| Formula | Symmetry | System | Functional | Remark | Result | lab value |
|---|---|---|---|---|---|---|
| TiRh$_{3}$ | Pm$\bar{3}$m | - | DFT (LDA) | - | unit cell dimension a 3.770 Å | a = 3.823 Å (AuCu3 type, alloys with 73 to 80 at.% Rh) |
| GdAgGe | P-62m | - | BLYP | - | longitudinal elastic wave velocity 3.74 km s⁻¹; transverse sound velocity 2.13 km s⁻¹; Debye temperature θ$_{D}$ 248 K | - |
| Sr$_{2}$YNbO$_{6}$ | P2$_{1}$/c | - | r2SCAN+rVV10 | - | V/N 14.0 A^3/atom | volume = 14.05 Å³/atom (293 K, diffraction) |
| fluorite CdF2 | Fm-3m | - | DFT-r2SCAN | of the electrons alone, at long wavelengths | n 1.63; Δn 0.000 | refractive index = 1.56 (at 589 nm, 298 K) |
| Na$_{2}$SO$_{4}$-V | - | - | DFT-r2SCAN | - | static relative permittivity 5.3 | static permittivity = 7.9 (298 K) |
| LuPd$_{3}$ | Pm$\bar{3}$m | - | B3LYP | - | E$_{f}$ -1.08 eV atom⁻¹ | - |
| antifluorite Rb2O | Fm-3m | - | BEEF-vdW | - | V/N 28.1 A^3/atom | volume = 25.52 Å³/atom (diffraction) |
| Tl2TeI6 | P21/c | - | RPBE | it relaxed far from the starting structure | V/N 57.1 A^3/atom | volume = 40.12 Å³/atom (diffraction) |
| helvine (Be$_{3}$Mn$_{4}$Si$_{3}$O$_{12}$S) | - | - | optB88-vdW | - | Mn spin moment 3.92 μ_B | - |
| Li2In2GeSe6 | Cc | on the r2SCAN+rVV10 structure | r2SCAN+rVV10 with independent particles and HSE06's gap, where absorption reaches 1 per μm | - | theoretical optical gap 2.73 eV | band gap = 2.3 eV (powder) |
| rock-salt LaP | Fm$\bar{3}$m | - | revTPSS | - | unit cell dimension a 6.035 Å | a = 6.01 Å (rock-salt) |
| B20 FeGe | - | - | HSE06+D3 | - | E$_{f}$ 0.05 eV atom⁻¹ | - |
| Ruddlesden-Popper Ba$_{2}$ZrS$_{4}$ | - | - | HSE06+D3 | - | theoretical VBM–CBM gap 1.30 eV | - |
| Bi$_{3}$(TeO$_{6}$)(BO$_{3}$) | P6$_{3}$ | geometry optimized with r2SCAN | QSGW with the vertex | - | theoretical VBM–CBM gap 5.12 eV | - |
| B1 RbI | - | - | r2SCAN+rVV10 | - | V/N 48.7 A^3/atom | volume = 49.47 Å³/atom (diffraction) |
| hexagonal Laves phase NbFe$_{2}$ | - | - | DFT (LDA) | - | E$_{f}$ -0.17 eV atom⁻¹ | formation enthalpy = -40.8 kJ/mol (C14 Laves (MgZn2 type), drop solution calorimetry) |
| δ′-LiAl$_{3}$ | Pm$\bar{3}$m | - | HSE06+D3 | - | elastic tensor component C$_{33}$ 167 GPa; elastic tensor component C$_{44}$ 48.9 GPa; elastic tensor component C$_{66}$ 48.9 GPa | - |
| Na2Ga2GeS6 | Fdd2 | - | r2SCAN+rVV10 | - | theoretical minimum vertical gap between the valence and conduction bands 3.24 eV | band gap = 3.29 eV (orthorhombic) |
| rock-salt LiBr | Fm-3m | - | r2SCANh | - | theoretical minimum vertical gap between the valence and conduction bands 6.49 eV | band gap = 7.6 eV (rock salt, mostly low-temperature values) |
| CsTbCdSe$_{3}$ | Cmcm | - | HSE06+D3 | 4f levels left out | theoretical minimum vertical gap between the valence and conduction bands 3.14 eV | band gap = 2.6 eV (single crystal, (001) face) |
| Na2In2GeSe6 | Cc | - | RPBE | - | unit cell dimension a 13.093 Å; lattice constant b 8.611 Å; lattice parameter c 13.367 Å; lattice parameter β 108.04 degrees | - |
| δ-CsPbI$_{3}$ | Pnma | geometry from r2SCAN plus rVV10 nonlocal correlation | DD-r2SCANH with spin-orbit coupling | - | theoretical VBM–CBM gap 3.21 eV | - |
| cristobalite-type BPO$_{4}$ | I$\bar{4}$ | geometry optimized with r2SCAN | G₀W₀@r2SCAN | - | theoretical minimum vertical gap between the valence and conduction bands 11.52 eV | - |
| rock-salt NaI | - | - | RPBE | - | elastic tensor component C$_{33}$ 22.1 GPa; elastic tensor component C$_{44}$ 6.9 GPa; elastic tensor component C$_{66}$ 6.9 GPa | C44 = 7.42 GPa (NaCl type, single crystal, 298 K) |
| cubic perovskite BaSnO$_{3}$ | - | - | DFT-r2SCAN | - | unit cell dimension a 4.131 Å | a = 4.12 Å (perovskite) |
| orthoferrite SmFeO3 | Pnma | on the r2SCAN+U structure | DFT-HSE06 | 4f levels left out | theoretical VBM–CBM gap 3.63 eV | optical gap = 2.06 eV |
| Mn3Sn | P63/mmc | - | revPBE | - | unit cell dimension a 5.598 Å; lattice parameter c 4.484 Å | a = 5.66, c = 4.53 Å (hexagonal DO19) |
| C15 ZrCr$_{2}$ | Fd$\bar{3}$m | - | vdW-DF-cx | - | V/N 14.7 A^3/atom | volume = 15.65 Å³/atom (diffraction) |
| CaC2-type KO$_{2}$ | - | - | PBE0 | - | V/N 17.7 A^3/atom | volume = 18.16 Å³/atom (diffraction) |
| CsBi$_{4}$Te$_{6}$ | C2/m | - | DFT (LDA) | - | E$_{f}$ -0.36 eV atom⁻¹ | - |
| mullite-type PbAlO(BO$_{3}$) | - | - | HSE06+D3 | - | E$_{f}$ -2.43 eV atom⁻¹ | - |
| YNiSb | F-43m | - | r2SCAN+rVV10 | - | E$_{coh}$ 5.01 eV atom⁻¹ | - |